Computed values

ZrSn3O8 (P21212)
functional: r²SCAN
volume: 12 Å³ per atom

CsLi2NbS4 (Ama2)
functional: r²SCAN
volume: 29 Å³ per atom

P4S3I2 (Pnma), (100) surface
functional: r²SCAN
remark: on (100), next to P and S
barrier to splitting gaseous H2 in r2SCAN: 1.33 eV
energy of H2's fragments side by side in r2SCAN: 0.25 eV
transition-state energy for splitting H2 in r2SCAN: 1.33 eV

CaLaRu2Ge2 (Pmma)
functional: r²SCAN
bulk modulus: 70 GPa

Fe3Zn3B (Pm)
functional: r²SCAN
magnetic moment: 1.0 μB per atom

PrNiBi (F-43m), compare: mixture
functional: BEEF-vdW against the same mixture relaxed again
energy in BEEF-vdW above the mixture of its competing phases: -10 meV per atom

Ni5Zn2B2As (P4/mbm)
functional: r²SCAN
shear modulus: 43 GPa
Young's modulus: 120 GPa

CuScHf2N4 (P63/mmc)
functional: r²SCAN
magnetic moment: 0.0 μB per atom

Zr3Ta2Ga3C (Cmcm)
functional: r²SCAN
magnetic moment: 0.0 μB per atom

In2WN4 (R-3)
functional: HSE
volume: 17 Å³ per atom

Sc5O2N3 (R-3m), (0001) facet
functional: r²SCAN
surface energy: 2.0 J/m²

Sr5Si2IF (I4/mcm)
functional: r²SCAN
density: 3.62 g/cm³
energy above competing phases: 65 meV/atom
cohesive energy: 3.57 eV/atom

Sr4Bi3 (I-43d), (6 1 1) facet
functional: r2SCAN+rVV10
surface energy: 0.6 J/m²

Lu5Ge3 (Pnma)
functional: r²SCAN
remark: the magnetic order is undecided
largest atomic moment: 0.05 μB
magnetisation: 0.04 T
size of the spin polarisation at Fermi level: 16 %
lead of parallel spins over the best other order: 1 meV per magnetic atom

La2MgPdO6 (P21/c)
functional: r²SCAN
formation energy: -2.7 eV per atom

LaTa4O12 (Im-3m)
functional: r²SCAN
bulk modulus: 215 GPa

Hf4ReMnIr2 (R-3m), (11-23) surface, no spin
functional: r²SCAN
work function: 4.0 eV

Sc4Hf3O12 (P-1)
functional: r²SCAN
density: 6.83 g/cm³
energy above competing phases: 15 meV/atom
cohesive energy: 7.46 eV/atom

CaY2Be2P4ON10 (Cmm2)
functional: r²SCAN
magnetic moment: 0.0 μB per atom

Ca5Tb4Ge10 (Cmmm)
functional: r²SCAN
volume: 23 Å³ per atom

raspite-type lead tungsten oxide
functional: HSE
calculated band gap: 3.9 eV
experiment: optical gap = 3.75 eV (6 K, exciton band from reflectance with Kramers-Kronig analysis)

Ti2AgC (Pmmn), (0 0 1) facet
functional: r²SCAN
remark: on (001), with the saddle 0.02 eV below the gas
barrier to splitting gaseous H2O in r2SCAN: 0.00 eV

MgRu30Zn4Si (C2/m)
functional: r²SCAN
remark: the magnetic order is undecided
largest atomic moment: 0.28 μB
magnetisation: 0.01 T
size of the spin polarisation at Fermi level: 1 %
lead of parallel spins over the best other order: 0.0 meV per magnetic atom

Fe2Co3Ga (P-3m1)
functional: r²SCAN
volume: 11 Å³ per atom

LiBiSe2 (R-3m)
functional: r2SCAN+rVV10
density: 6.51 g/cm³
energy above competing phases: -21 meV/atom
cohesive energy: 3.22 eV/atom

AuWSbO6 (C2/c)
functional: r2SCAN+U
shear modulus: 32 GPa
Young's modulus: 87 GPa

antifluorite Be2Si, NM calculation
functional: r2SCAN+rVV10
volume: 12 Å³ per atom

Ta2IrAl3 (Pm)
functional: r²SCAN
bulk modulus: 203 GPa

AgVO4 (C2/c)
functional: r2SCAN+U
volume: 16 Å³ per atom

Hf26Co (I23)
functional: r²SCAN
formation energy: 0.1 eV per atom

dilithium acetylide (Immm)
functional: a fit to the RPA's screening (on r2SCAN's bands)
inverse range of the screening: 1.27 Å⁻¹

Mn10AlSi9N20 (I-4)
functional: r²SCAN
volume: 11 Å³ per atom